{"formula": "MgS3Se2Zn4", "sg": "R3m, no. 160", "xc": "PBEsol", "unit-cell parameter a [Å]": 3.904, "c [Å]": 48.07, "ρ [g/cm3]": 4.239, "mean nearest-neighbor separation [Å]": 2.355, "shortest Zn nearest-neighbour distance [Å]": 2.321, "longest Zn–neighbour distance in the first coordination sphere [Å]": 2.443}
{"formula": "Ba2O6SbTa", "sg": "P4/mmm, no. 123", "xc": "r2SCAN", "unit-cell parameter a [Å]": 4.203, "c [Å]": 8.536, "ρ [g/cm3]": 7.414, "mean nearest-neighbor separation [Å]": 2.230}
{"formula": "Mo4S6SeTe", "sg": "Pm, no. 6", "case": "at 4 GPa", "xc": "PBE+D3(BJ)", "unit-cell parameter a [Å]": 5.478, "b [Å]": 3.168, "c [Å]": 11.95, "ρ [g/cm3]": 6.268, "mean nearest-neighbor separation [Å]": 2.423, "shortest Mo nearest-neighbour distance [Å]": 2.377}
{"formula": "Br2MnO2Ti", "sg": "Pmm2, no. 25", "case": "-1% biaxial strain in the (001) plane", "xc": "rev-vdW-DF2", "unit-cell parameter a [Å]": 3.408, "b [Å]": 3.748, "c [Å]": 8.658, "ρ [g/cm3]": 4.423, "mean nearest-neighbor separation [Å]": 2.166, "shortest O nearest-neighbour distance [Å]": 1.902}
{"formula": "ordered Si0.5Ge2.5N4", "sg": "Pm, no. 6", "case": "-0.75% biaxial strain in the (010) plane", "xc": "r2SCAN", "unit-cell parameter a [Å]": 7.909, "b [Å]": 3.062, "c [Å]": 7.924, "ρ [g/cm3]": 5.024, "mean nearest-neighbor separation [Å]": 1.799, "shortest Si nearest-neighbour distance [Å]": 1.725}
{"formula": "NbRu3TaTi", "sg": "Pmm2, no. 25", "case": "at 4 GPa", "xc": "PBEsol", "unit-cell parameter a [Å]": 3.035, "b [Å]": 6.070, "c [Å]": 9.646, "ρ [g/cm3]": 11.68, "mean nearest-neighbor separation [Å]": 2.641, "shortest Nb nearest-neighbour distance [Å]": 2.633}
{"formula": "BaO6PbTi2", "sg": "I4mm, no. 107", "xc": "PBEsol", "unit-cell parameter a [Å]": 5.559, "c [Å]": 8.201, "ρ [g/cm3]": 7.028, "mean nearest-neighbor separation [Å]": 2.042}
{"formula": "ZrSi2O6", "sg": "C222", "case": "+1.5% biaxial strain in the (001) plane", "xc": "PBE", "unit-cell parameter a [Å]": 5.289, "b [Å]": 10.12, "c [Å]": 5.924, "ρ [g/cm3]": 2.548, "mean nearest-neighbor separation [Å]": 1.671, "shortest O nearest-neighbour distance [Å]": 1.633}
{"formula": "In2S2Se", "sg": "Cc, no. 9", "case": "-1.5% biaxial strain in the (001) plane", "xc": "PBEsol", "unit-cell parameter a [Å]": 11.36, "b [Å]": 6.591, "c [Å]": 7.082, "ρ [g/cm3]": 5.463, "mean nearest-neighbor separation [Å]": 2.552, "shortest S nearest-neighbour distance [Å]": 2.524}
{"formula": "Se7Te5", "sg": "P1, no. 1", "case": "-2% biaxial strain in the (001) plane", "xc": "PBEsol", "unit-cell parameter a [Å]": 5.397, "b [Å]": 8.040, "c [Å]": 8.451, "ρ [g/cm3]": 6.132, "mean nearest-neighbor separation [Å]": 2.557, "shortest Se nearest-neighbour distance [Å]": 2.450}
{"formula": "HfSe2Te2Zr", "case": "2D form, +1.5% uniaxial strain along a shortest lattice vector", "xc": "PBE", "unit-cell parameter a [Å]": 3.928, "b [Å]": 6.687, "mean nearest-neighbor separation [Å]": 2.761, "thickness t measured between outermost atomic centres [Å]": 3.676, "shortest Se nearest-neighbour distance [Å]": 2.681, "longest Se–neighbour distance in the first coordination sphere [Å]": 2.719}
{"formula": "1T-Se2Ti", "case": "+2% biaxial strain in the (0001) plane", "xc": "r²SCAN+D3(BJ)", "unit-cell parameter a [Å]": 3.606, "c [Å]": 5.938, "ρ [g/cm3]": 5.111, "mean nearest-neighbor separation [Å]": 2.561, "shortest Ti nearest-neighbour distance [Å]": 2.561, "longest Ti–neighbour distance in the first coordination sphere [Å]": 2.561, "measured": "unstrained Se2Ti (1T high-temperature phase, P-3m1): a = 3.539, c = 6.008 Å (single crystal, 300 K, synchrotron single-crystal XRD); unstrained Se2Ti (hexagonal, P-3m1): density 5.26 g/cm³"}